Benchmark for C4H3AgN2O (P21/c)

Volume: calculated: r2SCAN+rVV10 9.79 Å³/atom | measured: 10.41 Å³/atom (298 K, diffraction)